{"compound": "MnZn₂CoSe₄", "space_group": "P-42m", "system": "uniaxial [001] strain of -0.75%", "method": "HSE", "lowest optical phonon at the zone centre (negative if imaginary) [cm⁻¹]": 65.04}
{"compound": "Ca₄NBiTe", "space_group": "Cmcm", "method": "PET-OMat-S (machine-learned potential)", "lowest optical phonon at the zone centre (negative if imaginary) [cm⁻¹]": 61.26, "mean lattice thermal conductivity at 300 K [W/(m K)]": 2.624, "mean lattice thermal conductivity at 300 K with a single isotope of each element [W/(m K)]": 2.640}
{"compound": "CdSiN₂", "space_group": "I-42d", "system": "+2.4% equibiaxial strain in (001), other strain components zero", "method": "HSE", "lowest optical phonon at the zone centre (negative if imaginary) [cm⁻¹]": 120.5}
{"compound": "ZrSn₂S₂Se₄", "space_group": "C2/m", "system": "under 1 GPa pressure", "method": "rVV10", "lowest optical phonon at the zone centre (negative if imaginary) [cm⁻¹]": 24.43}
{"compound": "CsRbThPbS₄", "space_group": "P2/m", "method": "MACE-MPA-0 (machine-learned potential)", "lowest optical phonon at the zone centre (negative if imaginary) [cm⁻¹]": 38.26}
{"compound": "dipotassium ditelluride", "space_group": "Pbam", "system": "at the lattice parameters of RbTe", "method": "r²SCAN", "lowest optical phonon at the zone centre (negative if imaginary) [cm⁻¹]": 27.67}
{"compound": "SnSb₃", "space_group": "R-3m", "method": "GGA-PBEsol", "lowest optical phonon at the zone centre (negative if imaginary) [cm⁻¹]": 32.52}
{"compound": "caesium nitrate", "space_group": "R32", "method": "r²SCAN", "lowest optical phonon at the zone centre (negative if imaginary) [cm⁻¹]": -60.28}
{"compound": "Pd₄Se", "space_group": "P-42₁c", "system": "uniaxial [001] strain of +3.6%", "method": "r²SCAN", "lowest optical phonon at the zone centre (negative if imaginary) [cm⁻¹]": 66.03}
{"compound": "HfRh₂Cu", "space_group": "P4/mmm", "method": "r²SCAN", "lowest optical phonon at the zone centre (negative if imaginary) [cm⁻¹]": 121.7}
{"compound": "Sr3CaBr8", "space_group": "I4/mmm", "method": "GGA-PBEsol", "lowest optical phonon at the zone centre (negative if imaginary) [cm⁻¹]": 14.37, "mean electronic relative permittivity": 3.500, "long-wavelength refractive index (mean over directions)": 1.871, "birefringence (extraordinary less ordinary index)": -0.001}
{"compound": "Li₂MgSnSe₄", "space_group": "I-4", "method": "PET-OMAD-S (machine-learned potential)", "lowest optical phonon at the zone centre (negative if imaginary) [cm⁻¹]": 62.27}
{"compound": "AgCu₂I₄", "space_group": "I-4", "method": "GFN1-xTB (tight binding)", "lowest optical phonon at the zone centre (negative if imaginary) [cm⁻¹]": 44.64}
{"compound": "Ca3Zn2Ga", "space_group": "P4/mmm", "system": "+1% biaxial strain in the (100) plane", "method": "r²SCAN", "lowest optical phonon at the zone centre (negative if imaginary) [cm⁻¹]": 82.95}
{"compound": "Sr₂HfS₄", "space_group": "I4/mmm", "method": "GGA-PBEsol", "lowest optical phonon at the zone centre (negative if imaginary) [cm⁻¹]": -67.08, "onset of strong absorption (10 per μm) [eV]": 2.051, "reflectance at 589 nm [%]": 29.28, "refractive index at 589 nm": 3.276, "extinction coefficient at 589 nm": 0.495, "refractive index at 193 nm": 2.148}
{"compound": "In₄NAs₃", "space_group": "R3m", "system": "-0.8% equibiaxial strain in (0001)", "method": "r²SCAN", "lowest optical phonon at the zone centre (negative if imaginary) [cm⁻¹]": 34.16}
{"compound": "Ir7In", "space_group": "Fm-3m", "method": "GGA-PBEsol", "lowest optical phonon at the zone centre (negative if imaginary) [cm⁻¹]": 83.45, "electron-phonon coupling constant λ": 0.369, "electrons' mean free path at 300 K [nm]": 7.931}
{"compound": "magnesium silicofluoride", "space_group": "R-3", "method": "SevenNet-0 (machine-learned potential)", "lowest optical phonon at the zone centre (negative if imaginary) [cm⁻¹]": 77.79}
{"compound": "RbMgTlF4", "space_group": "I4mm", "method": "GGA-PBEsol", "lowest optical phonon at the zone centre (negative if imaginary) [cm⁻¹]": 49.68, "mean electronic relative permittivity": 2.784, "long-wavelength refractive index (mean over directions)": 1.669, "birefringence (extraordinary less ordinary index)": -0.060}
{"compound": "dilithium oxide", "space_group": "Pnma", "method": "GGA-PBEsol", "lowest optical phonon at the zone centre (negative if imaginary) [cm⁻¹]": 157.5, "mean electronic relative permittivity": 3.095, "long-wavelength refractive index (mean over directions)": 1.759, "lab value": "Li2O (Fm-3m): electronic permittivity 2.68 (infrared reflectivity); Li2O (antifluorite (C1), Fm-3m): refractive index 1.644 (at 589 nm)"}
{"compound": "CuGeAsTe", "space_group": "R3m", "method": "DFT-LDA", "lowest optical phonon at the zone centre (negative if imaginary) [cm⁻¹]": 46.07}
{"compound": "cubic barium zirconium oxide", "system": "under +1.5% shear between [110] and [001]", "method": "r²SCAN", "lowest optical phonon at the zone centre (negative if imaginary) [cm⁻¹]": 98.25, "mean electronic relative permittivity": 4.484, "long-wavelength refractive index (mean over directions)": 2.118, "lab value": "unstrained BaZrO3 (Pm-3m): electronic permittivity 4"}
{"compound": "B2 CoGa", "system": "under +2.25% shear between [001] and [110]", "method": "r²SCAN", "lowest optical phonon at the zone centre (negative if imaginary) [cm⁻¹]": 231.2}
{"compound": "potassium aurate(III)", "space_group": "C2/m", "method": "GGA-PBEsol", "lowest optical phonon at the zone centre (negative if imaginary) [cm⁻¹]": 91.91, "mean electronic relative permittivity": 4.205, "long-wavelength refractive index (mean over directions)": 2.051}